Calculated properties

B2 MnPd (Pm$\bar{3}$m, no. 221), biaxial ε$_{∥}$ = -1.2%, (001) plane; MACE-MPA-0 (machine-learned potential) (remark: not the ground state); mean atomic volume 15.2 Å3/atom [observed: unstrained MnPd (Pm-3m): volume = 15.63 Å³/atom (diffraction)]
CrCo$_{2}$ (Immm, no. 71); PBEsol; mean atomic volume 10.3 Å3/atom
ZrMoSe2Te2 (P3m1); SCAN+rVV10; mean atomic volume 25.0 Å3/atom
CrPt2Ni (P4/mmm); r2SCAN+rVV10; mean atomic volume 13.5 Å3/atom
Rh$_{4}$Ni (I4/m, no. 87); PBEsol; mean atomic volume 12.9 Å3/atom
InAlBP$_{3}$ (Cm, no. 8), uniaxial [010] strain of -1.2%; PBEsol; mean atomic volume 18.3 Å3/atom
In$_{3}$Ga$_{2}$P$_{2}$Sb$_{3}$ (R3m, no. 160); PBEsol; mean atomic volume 28.6 Å3/atom
Ti3Te4S2 (P1); HSE06+D3(BJ); mean atomic volume 23.2 Å3/atom
Ge$_{2}$Bi$_{2}$Se$_{5}$ (R3m, no. 160); rev-vdW-DF2; mean atomic volume 27.6 Å3/atom
Ti$_{2}$RhPtGa$_{2}$ (P$\bar{6}$m2, no. 187); SevenNet-l3i5 (machine-learned potential); mean atomic volume 15.4 Å3/atom
TiAg$_{3}$ (P6$_{3}$/mmc, no. 194); PBEsol; mean atomic volume 16.7 Å3/atom
Be$_{3}$ZnSeTe$_{3}$ (Pm, no. 6), biaxial ε$_{∥}$ = +1%, (100) plane; PET-OMAD-S (machine-learned potential); mean atomic volume 22.5 Å3/atom
AlIn$_{3}$AsBi$_{3}$ (Pmm2, no. 25); N12; mean atomic volume 34.0 Å3/atom
wolframite-type NiWO$_{4}$, biaxial ε$_{∥}$ = -3%, (100) plane; PBEsol (remark: not the ground state); mean atomic volume 10.1 Å3/atom [observed: unstrained NiWO4 (P2/c): volume = 10.65 Å³/atom (diffraction)]
SrLi$_{2}$GeS$_{2}$Se$_{2}$ (C2, no. 5), biaxial ε$_{∥}$ = +1%, (001) plane; r2SCAN; mean atomic volume 23.0 Å3/atom
Ca$_{2}$Ga$_{4}$Se$_{7}$S (Pm, no. 6); r2SCAN; mean atomic volume 25.1 Å3/atom
HfNbGe2 (R-3m); TPSS; mean atomic volume 18.8 Å3/atom
Rb$_{2}$K$_{2}$Au$_{4}$Se$_{3}$S (Imm2, no. 44); r2SCAN; mean atomic volume 31.0 Å3/atom
InAlN2 (R-3m), +1.6% biaxial strain in the (11-20) plane; PET-MAD-S 1.6+D3(BJ) (machine-learned potential); mean atomic volume 10.5 Å3/atom
ZnRhIn$_{2}$ (P4/mmm, no. 123); LDA; mean atomic volume 16.8 Å3/atom
Zn$_{5}$Se$_{4}$Te (I$\bar{4}$m2, no. 119), biaxial ε$_{∥}$ = +1%, (100) plane; PET-OMAD-S+D3(BJ) (machine-learned potential); mean atomic volume 23.0 Å3/atom
Fe5Al4Si (P4/mmm), -3% biaxial strain in the (110) plane; HSE06 (remark: doubtful: the cell isn't fully relaxed); mean atomic volume 11.2 Å3/atom
Ta2TiMoSi4 (Pmm2); optB86b-vdW; mean atomic volume 15.4 Å3/atom
wurtzite GaN, uniaxial [1$\bar{1}$00] strain of +1.2%; PBEsol+D3; mean atomic volume 11.4 Å3/atom [observed: unstrained GaN (P63mc): volume = 11.52 Å³/atom (diffraction)]